Calculated properties

Sr$_2$Sn (space group Pnma) / r2SCAN+D3(BJ) / atomic volume 37.5 Å3/atom; vs observed: volume 37.94 Å³/atom (diffraction)
LaY$_4$Ag (space group P4/mmm), point defect Cd$_\text{Ag}$, 1 in 4 / PBEsol / substitutional energy -0.08 eV
Ru$_2$AlP(100) (space group Cmcm), 6.1 Å film / SOGGA / electron work function 4.47 eV
Pd5HgSe (space group P4/mmm), Te substituting for Se, 1 in 4 / HSE06 / average DOS within approximately ±0.4 eV of the Fermi level 0.243 states/eV per atom
Ca$_2$Ag$_3$Au$_5$P$_4$ (space group Pm) / r2SCAN / average DOS within approximately ±0.4 eV of the Fermi level 0.171 states/eV per atom
AgBiSnS$_4$ (space group Imma) / LDA / calculated energy separation between the highest filled and lowest empty states 0.000 eV
NbTi3O8 (space group Cm), neutral O vacancy (site 3 of 8), 36-atom cell, from the pure elements / BEEF-vdW (remark: doubtful: it includes the strain energy of another functional's geometry) / ΔE$_f$ 5.15 eV
CoAsO4 (space group Pnc2), Ir substituting for Co, 1 in 4 / MGGAC / calculated maximum gap around the Fermi energy 0.753 eV / calculated energy separation between the highest filled and lowest empty states 0.753 eV
Pb3SnS4 (space group R-3m), neutral Sn interstitial, 32-atom cell, from the pure elements / LDA (remark: doubtful: it includes the strain energy of another functional's geometry) / ΔE$_f$ 1.77 eV
CaMn$_2$I$_6$ (space group P$\bar{3}$1m) / r2SCAN+rVV10 / unit cell dimension a 7.334 angstrom / length of lattice vector c 6.928 angstrom
CaCo$_6$As$_4$ (space group P$\bar{6}$m2), point defect Ni$_\text{Co}$ (11-fold site), 1 in 18 / r2SCAN / unit cell dimension a 6.771 angstrom / length of lattice vector c 3.611 angstrom / avg. dopant–NN distance (11 neighbors) 2.590 angstrom / change in average atomic volume 0.254 %
TiZr2TaSe8 (space group C2/m), As substituting for Se (site 1 of 4), 1 in 16 / r2SCAN / average DOS within approximately ±0.4 eV of the Fermi level 0.314 states/eV per atom